First-principles data

Task: estimate the HSE06 result for niobium mononitride (Pm-3m, no. 221).
Answer: volume 13 Å³ per atom
In experiments on NbN (Fm-3m), the volume is 10.57 Å³/atom (diffraction).